Computed values

With r2SCAN+rVV10 shifted to the HSE06 gap, we obtain for KYGeCl₆ [P3̄1c, no. 163] a refractive index at 589 nm (across c) of 1.88 and a refractive index at 589 nm (along c) of 1.82.
Calculations on C₅H₄CuN₂O₄ [P2₁/c, no. 14] with r2SCAN+rVV10 shifted to the HSE06 gap yield a refractive index at 589 nm (nearly perpendicular to the ab plane) of 1.56, a refractive index at 589 nm (at 6° from a) of 1.72 and a refractive index at 589 nm (along b) of 1.83.
With r2SCAN+rVV10 shifted to the HSE06 gap, we obtain for CsCdBr₃ (caesium cadmium bromide) [P6₃/mmc, no. 194] a refractive index at 589 nm (across c) of 1.90 and a refractive index at 589 nm (along c) of 1.91. As measured, it has a refractive index of 1.76 (hexagonal, at 1000 nm) and a refractive index of 1.76 (at 1000 nm, quoted in a review table).
With r2SCAN shifted to the HSE06 gap, we obtain for BaCu₂(PO₄)₂ [P1̄, no. 2] a refractive index at 589 nm (at 60° from b) of 1.72, a refractive index at 589 nm (at 17° from c) of 1.80 and a refractive index at 589 nm (at 30° from a) of 1.86.
Calculations on CsTlI₂ [P4/mmm, no. 123] with r2SCAN shifted to the HSE06 gap + spin-orbit coupling yield a refractive index at 589 nm (across c) of 2.31 and a refractive index at 589 nm (along c) of 2.29.
Calculations on Na₂MnUN₄ [P2/m, no. 10] with r2SCAN shifted to the HSE06 gap yield a refractive index at 589 nm (perpendicular to the ab plane) of 2.55, a refractive index at 589 nm (along a) of 3.81 and a refractive index at 589 nm (along b) of 4.23.
With r2SCAN shifted to the HSE06 gap, we obtain for NaMoO2(PO4) [P21/c] a refractive index at 589 nm (along a) of 1.86, a refractive index at 589 nm (along b) of 1.93 and a refractive index at 589 nm (perpendicular to the ab plane) of 1.96.
Calculations on PbCPH₆Cl₃ [Pm, no. 6] with r2SCAN+rVV10 shifted to the HSE06 gap yield a refractive index at 589 nm (at 40° from a) of 1.99, a refractive index at 589 nm (along b) of 2.04 and a refractive index at 589 nm (at 33° from c) of 2.06.
With r2SCAN shifted to the HSE06 gap, we obtain for RbNaCeO₃ [P2₁/m, no. 11] a refractive index at 589 nm (at 38° from c) of 1.75, a refractive index at 589 nm (at 52° from a) of 1.89 and a refractive index at 589 nm (along b) of 1.91.
Calculations on Li₄CoFe₃(PO₄)₄ [Pm, no. 6] with r2SCAN+U shifted to the HSE06 gap yield a refractive index at 589 nm (along b) of 1.72, a refractive index at 589 nm (at 10° from c) of 1.72 and a refractive index at 589 nm (at 10° from a) of 1.73.
Calculations on KCeCoF₆ [P3̄1c, no. 163] with r2SCAN+U shifted to the HSE06 gap yield a refractive index at 589 nm (across c) of 1.45 and a refractive index at 589 nm (along c) of 1.41.
Calculations on TlNpBr4 [C2/c] with r2SCAN+rVV10 shifted to the HSE06 gap yield a refractive index at 589 nm (at 14° from c) of 1.95, a refractive index at 589 nm (at 39° from a) of 2.05 and a refractive index at 589 nm (along b) of 2.08.
With r2SCAN shifted to the HSE06 gap, we obtain for Rb₅EuMo₄O₁₆ [P2/m, no. 10] a refractive index at 589 nm (along b) of 1.79, a refractive index at 589 nm (nearly perpendicular to the bc plane) of 1.81 and a refractive index at 589 nm (at 4° from c) of 1.83.
Calculations on C10H13AgO2S2 [P-1] with r2SCAN+rVV10 shifted to the HSE06 gap yield a refractive index at 589 nm (at 31° from b) of 1.65, a refractive index at 589 nm (at 14° from c) of 1.88 and a refractive index at 589 nm (at 7° from a) of 1.93.
Calculations on RaIF [P4/nmm, no. 129] with r2SCAN+rVV10 shifted to the HSE06 gap yield a refractive index at 589 nm (across c) of 1.93 and a refractive index at 589 nm (along c) of 1.92.
With r2SCAN+U shifted to the HSE06 gap, we obtain for ZnMnTi(PO4)3 [Cc] a refractive index at 589 nm (nearly perpendicular to the ab plane) of 1.84, a refractive index at 589 nm (along b) of 1.88 and a refractive index at 589 nm (at 3° from a) of 1.89.
With r2SCAN shifted to the HSE06 gap, we obtain for LiScMo₂O₈ [P3̄m1, no. 164] a refractive index at 589 nm (across c) of 2.02 and a refractive index at 589 nm (along c) of 2.06.
With r2SCAN+rVV10 shifted to the HSE06 gap, we obtain for C14H30N2O14 [P-1] a refractive index at 589 nm (nearly perpendicular to the ab plane) of 1.56, a refractive index at 589 nm (at 5° from a) of 1.59 and a refractive index at 589 nm (at 3° from b) of 1.61.
Calculations on BiCuZrS₄ [Imma, no. 74] with r2SCAN shifted to the HSE06 gap yield a refractive index at 589 nm (along a) of 4.25, a refractive index at 589 nm (along b) of 3.41 and a refractive index at 589 nm (along c) of 4.08.
With r2SCAN shifted to the HSE06 gap + spin-orbit coupling, we obtain for BaCaMgBi₂ [Cmc2₁, no. 36] a refractive index at 589 nm (along a) of 4.01, a refractive index at 589 nm (along b) of 3.76 and a refractive index at 589 nm (along c) of 4.13.
Calculations on Y₃NCl₆ [P1̄, no. 2] with r2SCAN shifted to the HSE06 gap yield a refractive index at 589 nm (at 49° from c) of 1.94, a refractive index at 589 nm (at 54° from c) of 1.97 and a refractive index at 589 nm (at 34° from b) of 1.97.
With r2SCAN shifted to the HSE06 gap, we obtain for mückeite (BiCuNiS₃) a refractive index at 589 nm (along a) of 3.75, a refractive index at 589 nm (along b) of 4.72 and a refractive index at 589 nm (along c) of 4.35.
With r2SCAN shifted to the HSE06 gap, we obtain for ZnGa₃ON₃ [P1, no. 1] a refractive index at 589 nm (nearly perpendicular to the bc plane) of 2.24, a refractive index at 589 nm (at 6° from b) of 2.24 and a refractive index at 589 nm (at 3° from c) of 2.26.
Calculations on Li₂TlSbBr₆ [R3̄, no. 148] with r2SCAN+rVV10 shifted to the HSE06 gap yield a refractive index at 589 nm (across c) of 2.25 and a refractive index at 589 nm (along c) of 2.28.
With r2SCAN shifted to the HSE06 gap + spin-orbit coupling, we obtain for Cs₂PbBrCl₃ [I4mm, no. 107] a refractive index at 589 nm (across c) of 2.01 and a refractive index at 589 nm (along c) of 1.89.
With r2SCAN shifted to the HSE06 gap, we obtain for K₃HgF₆ [P2₁/c, no. 14] a refractive index at 589 nm (along b) of 1.52, a refractive index at 589 nm (perpendicular to the bc plane) of 1.60 and a refractive index at 589 nm (along c) of 1.67.
Calculations on KTaBr3Cl3 [R3m] with r2SCAN+rVV10 shifted to the HSE06 gap yield a refractive index at 589 nm (across c) of 2.09 and a refractive index at 589 nm (along c) of 2.06.
With r2SCAN shifted to the HSE06 gap, we obtain for Zn₃V₂O₈ (zinc orthovanadate) [C2/c, no. 15] a refractive index at 589 nm (at 13° from a) of 2.07, a refractive index at 589 nm (at 33° from c) of 2.09 and a refractive index at 589 nm (along b) of 2.14.
With r2SCAN+rVV10 shifted to the HSE06 gap, we obtain for BaIn₂As₂ [P2/m, no. 10] a refractive index at 589 nm (at 29° from a) of 4.15, a refractive index at 589 nm (along b) of 4.25 and a refractive index at 589 nm (at 23° from c) of 4.43.
Calculations on SrCaMnTe₃ [Cmcm, no. 63] with r2SCAN+rVV10 shifted to the HSE06 gap yield a refractive index at 589 nm (along a) of 2.82, a refractive index at 589 nm (along b) of 2.77 and a refractive index at 589 nm (along c) of 2.85.
With r2SCAN shifted to the HSE06 gap, we obtain for In₄B₆O₁₅ [R3, no. 146] a refractive index at 589 nm (across c) of 1.63 and a refractive index at 589 nm (along c) of 1.65.
With r2SCAN shifted to the HSE06 gap, we obtain for Tl₂TiO₃ [Pnma, no. 62] a refractive index at 589 nm (along a) of 2.37, a refractive index at 589 nm (along b) of 2.35 and a refractive index at 589 nm (along c) of 2.46.